Calculated properties

PBEsol gives Ru₅Ni₃Ir₃Co (Imm2) a formation energy of 0.08 eV/atom.

HSE06 predicts that CoNiSi (Pnma) has a formation energy of -0.27 eV/atom.

Experimentally, Na2ZrCl6 (P-3m1) has a formation enthalpy of -1835 kJ/mol (298 K). MS-PBEl gives Na2ZrCl6 (R-3) (remark: doubtful: it includes the strain energy of another functional's geometry) a formation energy of -1.85 eV/atom.

PET-OMat-S (machine-learned potential) gives Hf₂Pt₂AlSb (I4̄2d) a formation energy of -1.00 eV/atom.

r2SCAN predicts that LuHf₂In₅ (Cmmm) has a formation energy of -0.22 eV/atom.

HSE06 gives LuAu₄ (I4/m) (remark: doubtful: it includes the strain energy of another functional's geometry) a formation energy of -0.60 eV/atom.

In the lab, IrSi (Pnma) shows a formation enthalpy of -129 kJ/mol. LDA predicts that MnP-type IrSi (Pnma) (remark: doubtful: it includes the strain energy of another functional's geometry) has a formation energy of -0.73 eV/atom.

optB86b-vdW predicts that LaAg₂CdIn (P4/mmm) (remark: doubtful: it includes the strain energy of another functional's geometry) has a formation energy of -0.22 eV/atom.

SevenNet-0 (machine-learned potential) gives L12 VRh₃ a formation energy of -0.34 eV/atom.

LAK gives Mg₃PdAl (Pmmn) (remark: doubtful: it includes the strain energy of another functional's geometry) a formation energy of -0.27 eV/atom.

SevenNet-0 (machine-learned potential) gives Zr₅VRu₄ (P4/mmm) (remark: not the ground state) a formation energy of -0.48 eV/atom.

r2SCAN gives Pd₅Ag₂Au₂Sn₃ (Imm2) a formation energy of -0.29 eV/atom.